* wurtzite ZnTe [P63mc], +0.8% biaxial strain in the (0001) plane: HSE06 computed band gap 1.74 eV; vs measured: ZnTe (P63mc): band gap 2.3 eV (nanostructure, micro-photoluminescence of single nanowires at room temperature)
* CaB12Si [#123], on the lattice of BaB12Si: PBEsol mean distance to the nearest neighbour 1.886 Å, mean distance from the Ca site to its 24 nearest neighbours 3.078 Å
* Ga2AlAs3 [Imm2], +1.6% uniaxial strain along [010], other dimensions held: GFN1-xTB (tight binding) lowest optical phonon at the zone centre (negative if imaginary) 62.40 cm⁻¹
* CaHgZn2S4 [#156]: MACE-MPA-0 (machine-learned potential) formation energy -0.85 eV/atom
* TiSnSe4 [#31]: rVV10 density of states within about 0.4 eV of the Fermi level 0.402 states/eV per atom, energy relative to the P3m1 order with 0% unlike pairs 12.13 meV/atom
* HfZrNbN3 [#156]: optB86b-vdW computed band gap 0.00 eV
* CSiO4 [#216]: MACE-MPA-0 (machine-learned potential) (remark: without LO-TO splitting) highest zone-center phonon frequency 1299 cm-1
* Zr2VS4Se2, sheet: PBE work function 5.76 eV
* Y2In2AlN5 [R-3m]: PBEsol lattice constant a 3.302 Å, lattice constant c 39.40 Å, density 6.755 g/cm³, mean distance to the nearest neighbour 2.296 Å, shortest distance from N to its first shell of neighbours 2.205 Å, longest distance from N to its first shell of neighbours 2.368 Å
* TiMoN2 [R-3m]: PBE (remark: doubtful: it includes the strain energy of another functional's geometry) formation energy -0.91 eV/atom
* Hf2Au [I4/mmm], +1.5% biaxial strain in the (001) plane: optB88-vdW density of states within about 0.2 eV of the Fermi level 0.425 states/eV per atom, mean Fermi velocity 4.264 10⁵ m/s, energy relative to the unstrained cell 4.217 meV/atom, mean in-plane stress, positive in tension 2.175 GPa
* ordered Ta1.5Nb1.5Ge [#155]: LAK density of states within about 0.2 eV of the Fermi level 1.080 states/eV per atom
* cubic perovskite KMgF3 [#221], -0.5% biaxial strain in the (110) plane: HSE06@PBE computed smallest direct gap 9.512 eV
* BaCrSb2 [#139], at 3 GPa: PBEsol computed band gap 0.00 eV
* WNbS4 [#187]: LDA volume 17.7 Å³/atom
* IrPtAgAl [#99]: SevenNet-l3i5 (machine-learned potential) bulk modulus 165 GPa
* ordered Mg0.2Zn0.8O [#186]: PBE hole mass (harmonic mean over directions) 0.857 m_e
* AuAg9In2 [Cmmm]: PBE density of states within about 0.4 eV of the Fermi level 0.294 states/eV per atom
* GaAlN2 [P3m1], +4.5% biaxial strain in the (0001) plane: PBE hole mass (harmonic mean over directions) 0.539 m_e
* spinel Mg2VO4, spins alternating (001) planes: PBE+U net magnetic moment 0.00 μB/atom
* Mg14AlCd [P-6m2]: PBE density of states within about 0.4 eV of the Fermi level 0.380 states/eV per atom
* GeSi3C3Sn [#8], +1% biaxial strain in the (100) plane: PET-OMat-S (machine-learned potential) energy relative to the unstrained cell 2.933 meV/atom, mean in-plane stress, positive in tension 3.228 GPa
* HfVFe4 [#194]: PBE largest spin moment on one atom 1.870 μB
* FeZrO3 [#161]: HSE06 computed band gap 3.26 eV
* LiInOTe [#25]: PBE lattice constant a 3.758 Å, lattice constant b 4.138 Å, lattice constant c 5.672 Å, density 4.995 g/cm³, mean distance to the nearest neighbour 2.319 Å, shortest distance from O to its first shell of neighbours 2.160 Å
* ordered CdSnS1.5Se0.5 [#8]: HSE06@PBE computed band gap 0.59 eV
* ordered HgS0.6Se0.4 [#160]: LDA formation energy -0.24 eV/atom
* CuPdOSe [#8]: LDA density of states within about 0.4 eV of the Fermi level 0.596 states/eV per atom
* VSi [Cmmm]: r2SCAN density of states within about 0.2 eV of the Fermi level 0.636 states/eV per atom, mean Fermi velocity 4.898 10⁵ m/s
* Ge2N2O [#36]: PBEsol density 4.538 g/cm³, lattice constant a 9.343 Å, lattice constant b 5.784 Å, lattice constant c 5.126 Å; vs measured: a = 9.312, b = 5.755, c = 5.105 Å (diffraction, on the paper's own axes)
* TaNbCo6Al4 [Pmm2]: rev-vdW-DF2 density of states within about 0.4 eV of the Fermi level 0.678 states/eV per atom, spin polarisation near the Fermi level 14.85 %, largest spin moment on one atom 0.629 μB
* Cr3Fe3Sn2 [P-6m2]: PBEsol net magnetic moment 0.85 μB/atom